{"formula": "rhombohedral ordered Ga0.5Al0.5As0.5Sb0.5", "sg": "R3m", "xc": "DFT-PBEsol", "calculated band gap [eV]": 0.4}
{"formula": "trigonal ordered In0.5Ga0.5Se", "sg": "P3m1", "xc": "HSE06@PBE", "calculated band gap [eV]": 1.1}
{"formula": "orthorhombic ordered Ge0.5Sn0.5O2", "sg": "Pmn2_1", "xc": "PBE0@PBE", "calculated band gap [eV]": 3.5}
{"formula": "tetragonal Ga2 La1 Mn1", "sg": "P4/mmm", "case": "ε_biax = +2.4% in the (001) plane, all other strains zero", "xc": "DFT-PBEsol", "calculated band gap [eV]": 0.0}
{"formula": "cubic ordered Si0.375Ge0.625", "sg": "P-43m", "xc": "PBE0", "calculated band gap [eV]": 1.7}
{"formula": "rhombohedral Ga1 O6 Sc3", "sg": "R3", "case": "(0001) biaxial strain, ε = +0.5%", "xc": "DFT (r2SCAN)", "calculated band gap [eV]": 4.8}
{"formula": "monoclinic Al2 In1 N4 Y1", "sg": "P2/m", "xc": "DFT-PBEsol", "calculated band gap [eV]": 1.4}
{"formula": "monoclinic Ag6 I2 S1 Te1", "sg": "C2", "case": "-2.25% axial strain in the [001] direction", "xc": "PBE0@PBE", "calculated band gap [eV]": 1.9}
{"formula": "monoclinic Ge2 In1 Sb1 Te5", "sg": "Cm", "case": "with the lattice vectors of Ge2BiSbTe5", "xc": "DFT-PBE", "calculated band gap [eV]": 0.0}
{"formula": "monoclinic I1 S1 Sb1", "sg": "P2_1/m", "xc": "HSE06@PBE", "calculated band gap [eV]": 2.0, "measured": "I1 S1 Sb1 (phase not stated): optical gap = 1.92 eV (optical absorption)"}
{"formula": "InGaN2", "sg": "P3m1", "case": "+1% biaxial strain in the (0001) plane", "xc": "HSE06@PBE", "calculated band gap [eV]": 1.3, "measured": "In0.5Ga0.5N (alloy, wurtzite, P63mc): band gap = 1.75 eV (film, 295 K, optical absorption)"}
{"formula": "monoclinic ordered W0.5Mo0.5O2", "sg": "Cm", "case": "at 3 gigapascals", "xc": "DFT-PBEsol", "calculated band gap [eV]": 0.8}
{"formula": "BeCdNF", "sg": "P3m1", "case": "at 5 GPa", "xc": "DFT (r2SCAN)", "calculated band gap [eV]": 0.0}
{"formula": "monoclinic ordered In0.125Al0.875N", "sg": "Pm", "xc": "PBEsol0", "calculated band gap [eV]": 4.5}
{"formula": "trigonal As2 Ga3 P1", "sg": "P3m1", "case": "with the lattice vectors of Al3PAs2", "xc": "DFT (r2SCAN)", "calculated band gap [eV]": 1.1}
{"formula": "Ga6AlAs6Sb", "sg": "Cm", "case": "+1.6% biaxial strain in the (001) plane", "xc": "HSE06@PBE", "calculated band gap [eV]": 0.8}
{"formula": "GeSi2O6", "sg": "C222", "case": "+1.2% biaxial strain in the (100) plane", "xc": "PBE0@PBE", "calculated band gap [eV]": 7.2}
{"formula": "monoclinic In", "sg": "C2/m", "xc": "RPBE", "calculated band gap [eV]": 0.0, "measured": "In (I4/mmm): band gap = 0 eV (a metal, no gap)"}
{"formula": "berlinite AlPO4", "case": "at 15 gigapascals", "xc": "DFT-PBE", "calculated band gap [eV]": 6.2, "measured": "AlPO4 (phase not stated) at ambient pressure: optical gap = 8.1 eV"}
{"formula": "hcp Pt", "case": "(0001) biaxial strain, ε = +1.5%", "xc": "LAK", "calculated band gap [eV]": 0.0, "measured": "unstrained Pt (Fm-3m): band gap = 0 eV (a metal, no gap)"}
{"formula": "Mg2CdCaO4", "sg": "Cm", "xc": "HSE06@PBE", "calculated band gap [eV]": 3.3}
{"formula": "tetragonal Bi2 Cr1 O6", "sg": "I-42m", "xc": "DFT-PBE", "calculated band gap [eV]": 2.4, "measured": "Bi2 Cr1 O6 (phase not stated): band gap = 2.05 eV"}
{"formula": "monoclinic Al1 Mo2 N4 W1", "sg": "Cm", "case": "ε_biax = +2.25% in the (001) plane, all other strains zero", "xc": "DFT-PBE", "calculated band gap [eV]": 0.0}
{"formula": "rhombohedral S3 Sb1 Tl3", "sg": "R3m", "xc": "GW (G0W0 from PBE)", "calculated band gap [eV]": 1.7, "measured": "band gap = 1.48 eV (direct)"}